Calculated properties

PET-OMat-S (machine-learned potential) run on TlAlPAs (space group Cc, #9) finished: B0 = 57 GPa
DFT (PBEsol) run on cubic perovskite SnTiO₃ finished: B0 = 192 GPa [experiment: SnTiO3 (R-3): bulk modulus = 23 GPa (synchrotron powder diffraction in a diamond anvil cell to 19 GPa)]
PET-OMAD-S (machine-learned potential) run on GaBAs₂ (space group P4̄m2, #115) finished: B0 = 92 GPa
GFN1-xTB (tight binding) run on NbSSe (space group R3m, #160) finished: B0 = 69 GPa
PET-OMat-S (machine-learned potential) run on Ta₂NbCN₂ (space group Pm, #6) finished: B0 = 284 GPa
DFT (PBEsol) run on Cd3S2Se (space group P-3m1) finished: B0 = 80 GPa
WC run on TiN finished: B0 = 297 GPa [experiment: bulk modulus = 318 GPa (rock-salt)]
PET-OMat-S (machine-learned potential) run on VNiSi (space group P6̄2m, #189) (remark: not the ground state) finished: B0 = 187 GPa
optB88-vdW run on B2 TiRu finished: B0 = 220 GPa
DFT (PBEsol) run on PbAs₂O₆ (space group P3̄1m, #162) finished: B0 = 124 GPa
rVV10 run on CdSb₄Te₇ (space group P3̄m1, #164) finished: B0 = 38 GPa
LAK run on β-Mg₃As₂ finished: B0 = 58 GPa
SevenNet-0 (machine-learned potential) run on TiMoN₂ (space group Pmm2, #25) finished: B0 = 377 GPa
DFT (LDA) run on trigonal In₂S₃ (space group P3̄m1, #164) finished: B0 = 42 GPa [experiment: In2S3 (I41/amd): bulk modulus = 63 GPa (powder, high-pressure X-ray diffraction)]
MACE-MPA-0 (machine-learned potential) run on NaSb (space group P4/mmm, #123) finished: B0 = 35 GPa
MACE-MPA-0 (machine-learned potential) run on ZrVMoSi6 (space group P2) finished: B0 = 181 GPa
SevenNet-0+D3(BJ) (machine-learned potential) run on Sc₂ZnSiO₆ (space group P2₁/c, #14) finished: B0 = 183 GPa
MACE-MPA-0 (machine-learned potential) run on Ta3Ru3Ge2Si (space group P-6) finished: B0 = 227 GPa
MACE-MPA-0 (machine-learned potential) run on stishovite (SiO₂) (space group P4₂/mnm, #136) finished: B0 = 281 GPa [experiment: bulk modulus = 302 GPa (rutile-type (stishovite), ultrasonic interferometry)]
DFT (PBE) run on inverse perovskite LiBaH₃ finished: B0 = 38 GPa
DFT (PBEsol) run on Al₄SbAs₃ (space group P3m1, #156) finished: B0 = 66 GPa
DFT (PBEsol) run on YTaO₄ (space group Pmn2₁, #31) finished: B0 = 104 GPa
PET-OMat-S (machine-learned potential) run on CdZnSSe (space group P3m1, #156) finished: B0 = 52 GPa
PET-OMat-S (machine-learned potential) run on B1 BaS finished: B0 = 42 GPa [experiment: bulk modulus = 55.1 GPa (high-pressure X-ray diffraction)]